Calculated properties

Cd2ZnHgSe4 (Pc) / Stillinger-Weber (force field) / G<sub>VRH</sub> 27.56 GPa / Hill-averaged Young's modulus 71.15 GPa / highest phonon frequency at q = 0 for the cell used in the calculation 305.6 cm^-1 / E<sub>mix</sub> (ref. CdHgSe<sub>2</sub> and CdZnSe<sub>2</sub>, both Pmn21) 4.171 meV per atom
tetragonal Cs<sub>5</sub>KTe<sub>2</sub>H<sub>2</sub> (I4/mmm, No. 139) / PET-OMat-S (machine-learned potential) / G<sub>VRH</sub> 8.83 GPa / Hill-averaged Young's modulus 21.23 GPa / highest phonon frequency at q = 0 for the cell used in the calculation 716.3 cm^-1 / VRH Poisson's ratio 0.202 / longitudinal wave velocity of the polycrystalline aggregate 2.459 km s⁻¹ / polycrystalline transverse sound velocity 1.503 km s⁻¹
In3Ga2PAs4 (Imm2) / PET-OMAD-S (machine-learned potential) / G<sub>VRH</sub> 28.99 GPa / Hill-averaged Young's modulus 74.75 GPa / VRH Poisson's ratio 0.289 / hardness (Vickers, empirical estimate) 4.377 GPa / longitudinal wave velocity of the polycrystalline aggregate 4.285 km s⁻¹ / polycrystalline transverse sound velocity 2.333 km s⁻¹
cubic ordered GaAs<sub>0.25</sub>P<sub>0.75</sub> (P-43m, No. 215) / DFT (PBE) / G<sub>VRH</sub> 48.43 GPa / Hill-averaged Young's modulus 118.8 GPa / highest phonon frequency at q = 0 for the cell used in the calculation 338.0 cm^-1 / E<sub>mix</sub> (ref. GaAs and GaP, both F-43m) 7.357 meV per atom / VRH Poisson's ratio 0.226 / hardness (Vickers, empirical estimate) 7.313 GPa
monoclinic ScIn<sub>4</sub>AlN<sub>6</sub> (Pm, No. 6) / PET-OMat-S+D3(BJ) (machine-learned potential) / G<sub>VRH</sub> 101.2 GPa / Hill-averaged Young's modulus 255.2 GPa / highest phonon frequency at q = 0 for the cell used in the calculation 620.9 cm^-1 / E<sub>mix</sub> (ref. Sc<sub>5</sub>AlN<sub>6</sub> and In<sub>5</sub>AlN<sub>6</sub>, both P2/m) 27.77 meV per atom / VRH Poisson's ratio 0.261 / longitudinal wave velocity of the polycrystalline aggregate 6.581 km s⁻¹
SnGeSe3S (P1) / PET-OMat-S (machine-learned potential) / G<sub>VRH</sub> 7.79 GPa / Hill-averaged Young's modulus 19.21 GPa / highest phonon frequency at q = 0 for the cell used in the calculation 347.0 cm^-1 / E<sub>mix</sub> (ref. SnGeS<sub>4</sub> and SnGeSe<sub>4</sub>, both I-4) 1.635 meV per atom
monoclinic ordered TiSi<sub>0.5</sub>Ge<sub>0.5</sub> (C2/m, No. 12) / MACE-MPA-0 (machine-learned potential) (remark: doubtful) / G<sub>VRH</sub> 36.48 GPa / Hill-averaged Young's modulus 99.19 GPa / VRH Poisson's ratio 0.360
rhombohedral MgZnGe<sub>2</sub>O<sub>6</sub> (R3, No. 146) / rigid-ion Morse (force field) / G<sub>VRH</sub> 89.71 GPa / Hill-averaged Young's modulus 232.4 GPa / C11 383.4 GPa / C12 147.9 GPa / C13 88.82 GPa / C33 309.1 GPa
fcc Pt / MACE-MPA-0 (machine-learned potential) / G<sub>VRH</sub> 49.09 GPa / Hill-averaged Young's modulus 138.2 GPa / C11 292.8 GPa / C12 228.8 GPa / C44 65.46 GPa [measured: shear modulus 63.7 GPa (single crystal, 300 K, inelastic X-ray scattering), Young's modulus 168 GPa (isotropic), C11 358 GPa (extrapolated to 0 K), C12 251 GPa (cubic, single crystal, 298 K), C44 76.5 GPa (fcc)]
tetragonal Ba<sub>2</sub>CaPbO (P4/mmm, No. 123) / MACE-MPA-0 (machine-learned potential) / G<sub>VRH</sub> 22.99 GPa / Hill-averaged Young's modulus 57.70 GPa / highest phonon frequency at q = 0 for the cell used in the calculation 171.9 cm^-1
orthorhombic TaW<sub>2</sub>Mo (Cmm2, No. 35) / EAM (force field) / G<sub>VRH</sub> 120.5 GPa / Hill-averaged Young's modulus 314.5 GPa / VRH Poisson's ratio 0.304 / longitudinal wave velocity of the polycrystalline aggregate 5.104 km s⁻¹ / polycrystalline transverse sound velocity 2.706 km s⁻¹ / Θ<sub>D</sub> (elastic) 355.4 K
CdAlCrS4 (Imma) / PET-OMat-S (machine-learned potential) / G<sub>VRH</sub> 31.12 GPa / Hill-averaged Young's modulus 82.66 GPa / highest phonon frequency at q = 0 for the cell used in the calculation 397.7 cm^-1 / E<sub>mix</sub> (ref. CdCr<sub>2</sub>S<sub>4</sub> and CdAl<sub>2</sub>S<sub>4</sub>, both Fd-3m) -1.690 meV per atom / VRH Poisson's ratio 0.328 / longitudinal wave velocity of the polycrystalline aggregate 5.626 km s⁻¹